bcc barium metal was studied in optB88-vdW, where its lattice constant a equals 4.903 Å. In the lab, Ba (Im-3m) shows a = 5.01 Å (bcc, 298 K).
α-gadolinium dicarbide was studied in rev-vdW-DF2 (remark: in its own antiferromagnetic order), where its net magnetic moment equals 0.00 μB/atom.
Within OFR2, rocksalt zirconium mononitride (space group Fm-3m) is found to have an elastic constant C33 of 561 GPa, an elastic constant C44 of 123 GPa and an elastic constant C66 of 123 GPa. When it is measured, the C44 is 138 GPa (295 K, neutron scattering).
Within HSEsol, orthorhombic ZnSb (space group Pbca) is found to have an elastic constant C33 of 106 GPa, an elastic constant C44 of 23.5 GPa and an elastic constant C66 of 39.7 GPa.
Within PBE+D3, tetradymite-type Sb2Te2Se (space group R-3m) is found to have a formation energy of -0.19 eV/atom.
Within PBE+D3, orthorhombic arsenic(V) oxide is found to have a formation energy of -1.09 eV/atom. In experiments on it, the formation enthalpy is -221.1 kcal/mol (298 K).
Within BLYP, rocksalt rubidium hydride is found to have a formation energy of -0.21 eV/atom. In the lab, RbH (Fm-3m) shows a formation enthalpy of -52.3 kJ/mol (powder, tabulated standard enthalpy of formation).
Within revPBE+D3, cubic perovskite rubidium calcium fluoride is found to have an isotropic shear modulus of 26.3 GPa, an isotropic Young's modulus of 66.2 GPa, an isotropic Poisson's ratio of 0.257, an elastic constant C11 of 98.0 GPa, an elastic constant C12 of 19.3 GPa and an elastic constant C13 of 19.3 GPa. In experiments on it, the shear modulus is 27.28 GPa (cubic perovskite, 298 K, Hill average of measured single-crystal elastic constants, ultrasonic pulse) and the Poisson's ratio is 0.27 (cubic perovskite, 298 K, Hill average of measured single-crystal elastic constants, ultrasonic pulse).
Ba2B6O9(OH)4 (space group P21) was studied in rVV10, where its lattice constant a equals 6.855 Å, its lattice constant b equals 8.778 Å, its lattice constant c equals 8.500 Å and its cell angle β equals 100.62 degrees.
Within r2SCANh, magnetite (ferroferric oxide) (space group Fd-3m) is found to have a calculated band gap of 0.13 eV.
Within DFT (LDA), LaNiO2 (space group P4/mmm) is found to have a volume of 12.3 Å³/atom.
Within revPBE+D3, RuGa2 (space group Fddd) is found to have a volume of 13.8 Å³/atom.
Within B3LYP, YAH (yttrium orthoaluminate) is found to have a lattice constant a of 3.477 Å and a lattice constant c of 11.420 Å. Experiment gives it a = 3.678, c = 10.52 Å (hexagonal).
Within HSE06+D3, ScCl3 (space group R-3) is found to have a calculated band gap of 5.16 eV.
Mn3B4 (space group Immm) was studied in DFT (LDA), where its spin moment of Mn equals 1.29 μB. Measurements on it find an ordered moment of 0.44 μB (powder, for Mn, Mn at 4(g) site, neutron diffraction).
Ni3Ti-type TiPd3 was studied in BLYP, where its lattice constant a equals 5.645 Å and its lattice constant c equals 9.224 Å. Experimentally, it has a = 5.489, c = 8.964 Å.
Within HSE06+D3, BaCu2GeS4 (space group P3121) is found to have a calculated least direct gap of 2.68 eV. Experimentally, BaCu2GeS4 (P3121) has a band gap of 2.49 eV (UV-vis diffuse reflectance).
Within r2SCAN+D4, hexagonal tungsten carbide is found to have a longitudinal speed of sound of 7.19 km/s, a transverse speed of sound of 4.38 km/s and a Debye temperature of 658 K. In the lab, it shows a longitudinal speed of sound of 7.18 km/s (ceramic, 98.5% dense, sound velocity measurement), a transverse speed of sound of 3980 m/s and a Debye temperature of 621 K (calorimetric, per gram-atom of alloy, low-temperature heat capacity).
Ag2PdO2 (space group Immm) was studied in revTPSS, where its lattice constant a equals 2.966 Å, its lattice constant b equals 4.549 Å and its lattice constant c equals 9.875 Å. When it is measured, a = 3.008 Å (X-ray powder diffraction, on the paper's own axes).
Within BLYP, tetragonal scheelite BVO is found to have a lattice constant a of 5.219 Å and a lattice constant c of 11.952 Å. As measured, it has a = 5.147, c = 11.722 Å (tetragonal scheelite type).
Within PBE0, aluminum nitride (AlN) is found to have a calculated least direct gap of 6.35 eV. Measurements on AlN (P63mc) find a band gap of 6.2 eV (2H, 300 K).
Within PBE+D3, Reuss's bound, as under hydrostatic pressure, α-BeH2 (space group Ibam) is found to have a bulk modulus of 28 GPa.
sillenite Bi12GeO20 was studied in r2SCAN0 (remark: of the electrons alone, at long wavelengths), where its refractive index equals 2.25 and its birefringence equals 0.000. As measured, Bi12GeO20 (I23) has a refractive index of 2.44 (single crystal, at 1064 nm).
tetragonal thallium indium ditelluride (space group I4/mcm) was studied in DFT-HSE06, where its lattice constant a equals 8.643 Å and its lattice constant c equals 7.255 Å. When it is measured, a = 8.478, c = 7.186 Å (diffraction).
vacancy-ordered double perovskite cesium hexabromotellurate (on the r2SCAN+rVV10 structure) was studied in r2SCANh, where its calculated band gap equals 2.57 eV. As measured, Cs2TeBr6 (Fm-3m) has an optical gap of 1.9 eV (powder, absorption edge).
hauerite (manganese disulfide) (space group Pa-3) was studied in vdW-DF-cx, where its formation energy equals -0.61 eV/atom. Experiment gives it a formation enthalpy of -223.9 kJ/mol (298 K).
Within rVV10, LaOs4Sb12 (space group Im-3) is found to have a volume of 25.5 Å³/atom.
Within DFT-HSE06, monteponite (cadmium(II) oxide) (remark: without LO-TO splitting) is found to have a highest zone-center phonon frequency of 249 cm-1. In experiments on it, the highest zone-centre phonon is 262 cm⁻¹ (rocksalt, infrared measurements).
delafossite cuprous aluminate (space group R-3m) was studied in revPBE+D3 (remark: of the electrons alone, at long wavelengths), where its refractive index equals 2.38 and its birefringence equals 0.344.
Within optB86b-vdW, barite-type lead(II) sulfate is found to have a lattice constant a of 8.454 Å, a lattice constant b of 5.412 Å and a lattice constant c of 6.976 Å. Experiment gives PbSO4 (Pnma) a = 8.48 Å (synchrotron powder XRD, on the paper's own axes).
Mg3Al2Si3O12 garnet was studied in rev-vdW-DF2, where its volume equals 9.5 Å³/atom. Experimentally, it has a volume of 9.36 Å³/atom (30 K, diffraction).
Within PET-MAD (a learned potential that was trained on r2SCAN), at its own relaxed structure and not DFT's, CsCl-type HfRu is found to have a formation energy of -0.88 eV/atom. In the lab, it shows a formation enthalpy of -183.6 kJ/mol (calorimetry).